Computed values

At the HSE06@PBE level, InGa3Se4 (Cm) shows a calculated minimum vertical band gap of 1.409 eV.
At the HSE06 level, the (010) surface of PbTe (lead(II) telluride) (P63/mmc) (15.5 Å slab) shows a calculated minimum vertical band gap of 0.828 eV. In the lab, bulk PbTe (rocksalt, Fm-3m) shows a smallest direct gap of 0.32 eV (300 K, direct).
According to HSE06@PBE, a (110)-oriented GeSi3 surface (Cmcm) (19.0 Å slab, dangling bonds saturated with H) has a calculated minimum vertical band gap of 1.459 eV.
At the PBE level, the (100) surface of ZnSiO3 (C2/m) (11.8 Å film) shows a calculated minimum vertical band gap of 1.559 eV.
At the HSE06@PBE level, a 2D form of InGaSe2 (P3m1) (2 monolayers) shows a calculated minimum vertical band gap of 1.712 eV.
According to HSE06@PBE, a (11-20)-oriented BaMgC2O6 surface (R-3m) (10.2 Å slab) has a calculated minimum vertical band gap of 5.843 eV.
According to HSE06@PBE, the (100) surface of CsSrBr3 (cesium strontium bromide) (Pnma) (8.4 Å slab) has a calculated minimum vertical band gap of 5.346 eV.
At the HSE06@PBE level, MgCdZn2S4 (P3m1) shows a calculated minimum vertical band gap of 2.605 eV.
According to PBE+D4, a (11-20)-oriented MgCdTe2 surface (R3m) (9.2 Å slab) has a calculated minimum vertical band gap of 1.974 eV.
At the GLLB-SC level, the (11-20) surface of MgZnSe2 (R3m) (6.1 Å film) shows a calculated minimum vertical band gap of 4.164 eV.
At the PBE level, a (110)-oriented Pb4TeSSe2 surface (P4mm) (15.4 Å slab) shows a calculated minimum vertical band gap of 0.442 eV.
At the r2SCAN level, the (010) surface of Ta2O5 (tantalum(V) oxide) (Pmmn) (13.1 Å slab) shows a calculated minimum vertical band gap of 2.404 eV. Measurements on bulk Ta2O5 (Amm2) find a band gap of 4.0 eV (powder, diffuse reflectance).
According to HSE06, a 2D form of Bi2Te3 (bismuth(III) telluride) (R-3m) (3 monolayers) has a calculated minimum vertical band gap of 0.760 eV. Experiment gives bulk Bi2Te3 (R-3m) a smallest direct gap of 0.18 eV.
According to HSE06, a (11-20)-oriented ScCuS2 surface (P3m1) (7.5 Å slab) has a calculated minimum vertical band gap of 2.556 eV. Experimentally, bulk ScCuS2 (P3m1) has a smallest direct gap of 2.3 eV (optical absorption).
According to RPBE+D3, a 2D form of InGaSSe (P63mc) (4 monolayers) has a calculated minimum vertical band gap of 0.976 eV.
At the PBE0@PBE level, As2Te3 (arsenic(III) telluride) (C2/m) shows a calculated minimum vertical band gap of 1.304 eV. Experiment gives it a band gap of 1.0 eV (monoclinic, 0 K).
At the HSE06 level, the (10-10) surface of LiI (lithium iodide) (P63mc) (7.9 Å slab) shows a calculated minimum vertical band gap of 5.445 eV. In experiments on LiI (P63mc), the optical gap is 6.12 eV (film, exciton spectrum).
According to non-SCC DFTB+LJ (tight binding), a 2D form of BN (boron nitride) (P-6m2) (3 monolayers) has a calculated minimum vertical band gap of 3.948 eV. When BN (hexagonal layered, P63/mmc) is measured, the smallest direct gap is 6.36 eV (film, 300 K, photocurrent excitation spectroscopy).
According to r2SCAN, SnO2 (P3221) has a calculated minimum vertical band gap of 2.359 eV. Experiment gives SnO2 (P42/mnm) a band gap of 3.5 eV (n-type electrode).
According to revTPSS, CdHgS2 (Pmn21) has a calculated minimum vertical band gap of 0.398 eV.
According to HSE06@PBE, a (11-20)-oriented CuPt-ordered InAlP2 surface (4.0 Å slab) has a calculated minimum vertical band gap of 2.900 eV. When In0.5Al0.5P (zincblende random alloy, F-43m) is measured, the smallest direct gap is 2.6 eV (film, low-temperature optical absorption).
According to optB86b-vdW, a (0001)-oriented alpha-gallia surface (R-3c) (6.7 Å slab) has a calculated minimum vertical band gap of 3.175 eV. When bulk Ga2O3 (α (corundum), R-3c) is measured, the smallest direct gap is 5.3 eV.
At the PBEsol level, a (11-20)-oriented PdTeSe surface (P3m1) (3.9 Å slab) shows a calculated minimum vertical band gap of 0.503 eV.
According to optB88-vdW, the (100) surface of CdSnO3 (C2/m) (11.6 Å film) has a calculated minimum vertical band gap of 0.743 eV. In the lab, bulk CdSnO3 (Pnma) shows an optical gap of 3.0 eV (at an unstated temperature).
At the PBE0@PBE level, LiBeAs (P4/nmm) shows a calculated minimum vertical band gap of 2.616 eV.
According to HSEsol, a (001) film of SiO2 (about 9 Å thick, with Se for the outermost O) has a calculated minimum vertical band gap of 3.543 eV.
According to HSEsol, a (11-20)-oriented MgZn3O4 surface (R3m) (6.5 Å slab) has a calculated minimum vertical band gap of 3.275 eV. Experiment gives MgZn3O4 (alloy, P63mc) a band gap of 3.83 eV (film, optical absorption).
At the HSE06@PBE level, Y2O3 (yttrium(III) oxide) (R-3c) shows a calculated minimum vertical band gap of 6.200 eV. In experiments on Y2O3 (bixbyite, Ia-3), the band gap is 5.5 eV.
At the PBE0@PBE level, a (11-20)-oriented Li4PCl surface (R-3m) (4.2 Å slab) shows a calculated minimum vertical band gap of 3.082 eV.
According to PBE, the (100) surface of In5AsSb4 (I-4m2) (4.7 Å film) has a calculated minimum vertical band gap of 0.802 eV.
At the PBE level, the (10-11) surface of TiO2 (titania) (P3221) (3.9 Å slab) shows a calculated minimum vertical band gap of 2.709 eV. When bulk TiO2 (anatase, I41/amd) is measured, the smallest direct gap is 3.5 eV.
At the PBE level, a (001)-oriented baddeleyite-type TaNO surface (7.7 Å slab) shows a calculated minimum vertical band gap of 2.070 eV. Experimentally, bulk TaNO (P21/c) has a smallest direct gap of 2.67 eV (powder, optical).